GdCuAl₃ in I4mm, tetragonal by DFT-PBEsol → magnetization M 1.40 Bohr magnetons per atom
Fe₄Co in I4/mmm, tetragonal, (001) facet, 7.1 Å slab by AM05 → magnetization M 2.57 Bohr magnetons per atom
1T-CrTe₂ by RPBE → magnetization M 0.81 Bohr magnetons per atom; vs experiment: saturation moment per atom 0.7 μB (magnetisation)
CdMnTe2 in R3m, (11-20) surface, 4.6 Å film by DFT-PBE (remark: not the ground state) → magnetization M 1.25 Bohr magnetons per atom
tetrataenite (NiFe), (101) facet, 8.2 Å slab by DFT-PBE → magnetization M 1.69 Bohr magnetons per atom
CoNi2Cu3 in Pmmm, (110) surface, 6.2 Å film by DFT-PBEsol → magnetization M 0.47 Bohr magnetons per atom
FeIrAl₂ in Fm3̄m, cubic by vdW-DF-cx → magnetization M 0.05 Bohr magnetons per atom
Fe₂RuCo₃Ni₆ in Cm, monoclinic by DFT-PBEsol → magnetization M 0.99 Bohr magnetons per atom
Mn2SiGe in P21, (100) surface, 13.9 Å film by DFT-PBE → magnetization M 0.74 Bohr magnetons per atom
NbFeCoSi in F4̄3m, cubic by DFT (LDA) → magnetization M 0.49 Bohr magnetons per atom
NiAs2O6 in P-31m, (11-20) surface, 4.9 Å film by DFT-PBE → magnetization M 0.22 Bohr magnetons per atom
Ba₂FeTaO₆ in P4/mmm, tetragonal by MS2 (remark: not the ground state) → magnetization M 0.45 Bohr magnetons per atom
MnS, (001)-oriented film, film thickness ~12 Å by DFT-PBEsol (remark: not the ground state) → magnetization M 2.08 Bohr magnetons per atom
CsCl-type CoFe, (110) facet, 10.0 Å slab by DFT-PBEsol → magnetization M 2.24 Bohr magnetons per atom
L10 MnGa in P4/mmm, tetragonal, (110) facet, 15.1 Å slab by DFT-PBE → magnetization M 1.29 Bohr magnetons per atom
CoAl in R-3m, (10-10) surface, 5.4 Å film by DFT-PBEsol → magnetization M 0.39 Bohr magnetons per atom
Mo₆MnFeAl₄ in I4mm, tetragonal by DFT (LDA) → magnetization M 0.05 Bohr magnetons per atom
TiBiSc₂O₆ in R3, rhombohedral by DFT-PBEsol → magnetization M 0.09 Bohr magnetons per atom
WTiO₄ in Imm2, orthorhombic by DFT-r2SCAN → magnetization M 0.33 Bohr magnetons per atom
LiFeI₄ in C2/m, monoclinic, freestanding sheet, N = 2 layers by vdW-DF2 → magnetization M 0.76 Bohr magnetons per atom
FeB in Pnma, (001) surface, 5.9 Å film by revPBE → magnetization M 0.87 Bohr magnetons per atom
CoAg in P6̄m2, hexagonal, (112̄0) facet, 6.8 Å slab by DFT-PBE → magnetization M 0.87 Bohr magnetons per atom
bcc Fe in Im-3m by DFT-PBEsol → magnetization M 2.11 Bohr magnetons per atom; vs experiment: saturation moment per atom 2.2 μB (bcc)
NiPt in P6̄m2, hexagonal, (112̄0) facet, 8.0 Å slab by DFT-PBEsol → magnetization M 0.59 Bohr magnetons per atom
Co2CrSi in Fm-3m by DFT-PBE → magnetization M 1.00 Bohr magnetons per atom
NiGaS₂Br₂ in Pmm2, orthorhombic, freestanding sheet, 1L by rVV10 (remark: doubtful) → magnetization M 0.02 Bohr magnetons per atom
Ni2AuAg in C2/m, (010) surface, 4.2 Å film by DFT-PBE → magnetization M 0.33 Bohr magnetons per atom
CaMnSi in P4/nmm by DFT-PBE → magnetization M 0.67 Bohr magnetons per atom
RuCoCu₂ in P3m1, trigonal by DFT-PBEsol → magnetization M 0.29 Bohr magnetons per atom
CoPtNi in I4mm, tetragonal by DFT-PBEsol → magnetization M 0.92 Bohr magnetons per atom
Mn₂P in P6̄2m, hexagonal, (101̄0) facet, 20.8 Å slab by DFT-r2SCAN → magnetization M 1.75 Bohr magnetons per atom
Ru, (101̄0)-oriented film, approx. thickness 9 Å, Ni instead of the outermost Ru by DFT-PBE → magnetization M 0.03 Bohr magnetons per atom